Computed values

crystal & symmetry & case & functional & remark & highest-frequency Γ mode without LO–TO splitting [cm⁻¹] & experimental value \\
\hline
LiVS$_3$ & R3c, No. 161 & - & PET-MAD-S 1.6 (machine-learned potential) & without LO-TO splitting & 454 & - \\
Ruddlesden-Popper Sr2ZrO4 & I4/mmm & - & CHGNet 0.3.0 (machine-learned potential) & without LO-TO splitting & 544 & - \\
AuAlS2 & P-3m1 & - & MACE-MPA-0 (machine-learned potential) & without LO-TO splitting & 347 & - \\
ordered Si$_{0.5}$Ge$_{0.5}$ & Pmna, No. 53 & +3% shear deformation between [100] and [010] & PW91 & without LO-TO splitting & 476 & Si0.5Ge0.5 (diamond-type random alloy, Fd-3m): highest zone-centre phonon = 490 cm⁻¹ (film, 300 K, Raman scattering) \\
MgZn$_2$O$_3$ & P-3m1, No. 164 & external pressure of 6 GPa & PBE & without LO-TO splitting & 566 & - \\
beta-quartz germanium oxide & - & - & rigid-ion Morse (force field) & without LO-TO splitting & 1048 & GeO2 (rutile, P42/mnm): highest zone-centre phonon = 870 cm⁻¹ (single crystal, nonpolarized backscattering Raman) \\
ordered Ge$_{0.375}$Si$_{0.625}$ & P3m1, No. 156 & under biaxial strain of -1.5% in the (0001) plane & PBEsol & without LO-TO splitting & 498 & - \\
SnCO$_4$ & I-4, No. 82 & under biaxial strain of -1.2% in the (001) plane & PBE & without LO-TO splitting & 949 & - \\